Calculated properties

Q: What does HSE06 hybrid DFT give for Cu₄InSn₂Sb (Pmm2)?
A: The N(E) within ~0.2 eV of EF is 0.256 states/eV per atom.

Q: What does DFT (PBEsol) give for Ir3Al (I4/mcm) (+1% biaxial strain in the (001) plane)?
A: The V/N is 14.1 Å³ per atom.

Q: What does DFT-LDA give for CH₃N₃O₂Se (P1̄) (remark: doubtful)?
A: The electron effective mass m* is 3.81 m_0.

Q: What does HSE06+D3(BJ) give for UO₂H₂ (R3̄m)?
A: The electron effective mass m* is 2.19 m_0.

Task: estimate the DFT (PBEsol) result for Ba2Ni4In3Ga (P-4m2) (remark: doubtful).
Answer: N(E) within ~0.2 eV of EF 0.797 states/eV per atom

Q: What does r²SCAN+rVV10 give for SrHfPb₂O₆ (F4̄3m)?
A: The electron effective mass m* is 0.37 m_0.

As measured, unstrained SiC (R3m) has a volume of 10.33 Å³/atom (diffraction).
Q: What does MEAM (force field) give for carborundum (SiC) (P3m1) (biaxially strained by -2% in the (112̄0) plane)?
A: The V/N is 10.1 Å³ per atom.

Task: estimate the r2SCAN meta-GGA result for paramontroseite vanadium(IV) oxide (Pnma) (uniaxial strain ∥ [001]: +2%).
Answer: total magnetic moment per atom 0.33 μ_B/atom

Q: What does DFT-LDA give for NaAlSe₂ (P3̄m1)?
A: The elastic constant C13 is 22.22 GPa, the elastic constant C33 is 93.93 GPa, the elastic constant C44 is 26.15 GPa, the polycrystalline Poisson's ratio ν (Hill average) is 0.247, the vL (polycrystal) is 4.817 km s⁻¹ and the polycrystalline transverse sound velocity is 2.793 km s⁻¹.

Q: What does DFT (PBEsol) give for FeCo₃Au₃ (Cm) (uniaxial strain ∥ [100]: -1.5%)?
A: The N(E) within ~0.2 eV of EF is 0.829 states/eV per atom, the spin polarisation of the electronic states near the Fermi level is -60.24 %, the maximum local spin moment is 2.729 Bohr magnetons, the strain-induced change in total energy is 0.701 meV per atom and the longitudinal stress in uniaxial tension (+) or compression (−) is -1.204 GPa.

Task: estimate the r2SCAN meta-GGA result for Li3NbS2Se2 (Cmm2) (-1.6% biaxial strain in the (100) plane) (remark: doubtful).
Answer: reciprocal of the direction-averaged inverse hole effective mass 1.811 m_0

Q: What does DFT (PBEsol) give for Co₂Ir₃Al₄ (Pmmm) (magnetic configuration: parallel)?
A: The lattice parameter along the a axis is 4.191 Å, the unit-cell parameter b is 4.207 Å, the cell length c is 8.267 Å, the density is 9.142 g/cm3 and the mean NN distance is 2.485 Å.